Calculated properties

Hf2 V1 W3 (P4/mmm) was studied in MACE-MPA-0 (machine-learned potential), where its formation energy per atom equals 0.13 eV/atom.

Au3 Co3 Sn2 (Pm) was studied in HSE (remark: doubtful: it includes the strain energy of another functional's geometry), where its formation energy per atom equals 0.04 eV/atom.

Within r2SCAN+D3(BJ), C4H10N2O4 (P2_1/c) is found to have a formation energy per atom of -0.65 eV/atom. As measured, C4H10N2O4 (P21/c) has a formation enthalpy of -528.4 kJ/mol for C2H5NO2 (298.15 K, Active Thermochemical Tables evaluation).

Li2 Sn1 Te3 (Cc) was studied in GGA-PBEsol, where its formation energy per atom equals -0.52 eV/atom.

Within GGA-PBEsol, Ge1 Ta2 (I4/mcm) is found to have a formation energy per atom of -0.34 eV/atom.

Within HSE, ordered Ta0.3Nb0.7 (C2/m) (remark: doubtful: it includes the strain energy of another functional's geometry) is found to have a formation energy per atom of 0.00 eV/atom.

Ge1 Ni7 (P-6m2) was studied in PET-OMat-S (machine-learned potential), where its formation energy per atom equals -0.10 eV/atom.

Ca1 Cu2 S2 (P-3m1) was studied in SevenNet-0 (machine-learned potential), where its formation energy per atom equals -0.94 eV/atom.

TaIr2Al3 (P4/mmm) was studied in PET-OMat-S (machine-learned potential), where its formation energy per atom equals -0.71 eV/atom.

Gd1 K1 Se2 (R-3m) was studied in r²SCAN, where its formation energy per atom equals -2.02 eV/atom.

Within GGA-PBEsol, K1 La1 Te4 (P4/nbm) is found to have a formation energy per atom of -0.99 eV/atom.

Within GGA-PBEsol, Al1 O6 Sc1 Y2 (R-3) is found to have a formation energy per atom of -3.51 eV/atom.

Ag4 In3 Sb1 Sn2 (P3m1) was studied in r²SCAN, where its formation energy per atom equals 0.04 eV/atom.

Within LDA, LiO4Cl (P42/nmc) (remark: doubtful: it includes the strain energy of another functional's geometry) is found to have a formation energy per atom of -0.80 eV/atom. Measurements on LiO4Cl (Pnma) find a formation enthalpy of -381 kJ/mol, or -0.6581 eV/atom (298.15 K).

Within OFR2, Ti2VPt (Ama2) (remark: doubtful: it includes the strain energy of another functional's geometry) is found to have a formation energy per atom of -0.61 eV/atom.

Within GGA-PBEsol, Ba1 In1 Sr1 Zn6 (P-3m1) (P-3m1 chemical order, 0% hetero-pairs) is found to have a formation energy per atom of -0.20 eV/atom.

S1 Sc6 (P-31m) was studied in LDA (remark: doubtful: it includes the strain energy of another functional's geometry), where its formation energy per atom equals -0.52 eV/atom.

K3LuH2F4 (C2/m) was studied in r2SCAN+rVV10, where its formation energy per atom equals -2.53 eV/atom.

Within RPA@r2SCAN, O1 Pb1 Sc3 (Pm-3m) is found to have a formation energy per atom of -1.43 eV/atom.

Mg2Hg4Se5S (P1) was studied in PET-OMat-S (machine-learned potential), where its formation energy per atom equals -0.53 eV/atom.

Within rVV10, CB4Cl6O (R3m) is found to have a formation energy per atom of -0.82 eV/atom.

Within r²SCAN, Al2 Ga1 Ge1 Rh1 Sc3 Sn1 (Ima2) is found to have a formation energy per atom of -0.83 eV/atom.

Co1 Pb1 Rh2 (I4/mmm) was studied in GGA-PBEsol, where its formation energy per atom equals 0.14 eV/atom.

Within r2SCAN+rVV10, BaY2Se3 (P-3m1) (P-3m1 order) (remark: doubtful: it includes the strain energy of another functional's geometry) is found to have a formation energy per atom of -2.13 eV/atom.

Within HSE, Al1 Pb1 Pt6 (P4/mmm) (remark: doubtful: it includes the strain energy of another functional's geometry) is found to have a formation energy per atom of -0.56 eV/atom.

Within PET-OMat-S (machine-learned potential), Cd2 Pb3 S4 Se1 (R3m) is found to have a formation energy per atom of -0.52 eV/atom.

Within HSE, Ni2In-type MnNiSi (remark: doubtful: it includes the strain energy of another functional's geometry) is found to have a formation energy per atom of -0.34 eV/atom.

MgMnCu4Cd2 (P4/mmm) was studied in r²SCAN, where its formation energy per atom equals 0.00 eV/atom.

γ-Y2Si2O7 (P2_1/c) was studied in LDA (remark: doubtful: it includes the strain energy of another functional's geometry), where its formation energy per atom equals -3.55 eV/atom.

Li1 O3 Ta1 (Pnma) was studied in r²SCAN (remark: doubtful: it includes the strain energy of another functional's geometry), where its formation energy per atom equals -2.87 eV/atom. As measured, Li1 O3 Ta1 (rhombohedral, R3c) has a formation enthalpy of -1416 kJ/mol, or -2.935 eV/atom (powder, 298 K, oxide melt solution calorimetry with thermochemical cycle).

Within r²SCAN, Fe3 Ge1 N1 (Cmcm) (remark: doubtful: it includes the strain energy of another functional's geometry) is found to have a formation energy per atom of 0.09 eV/atom.

Within GGA-PBEsol, BeHgZn2S3Se (Cm) is found to have a formation energy per atom of -0.62 eV/atom.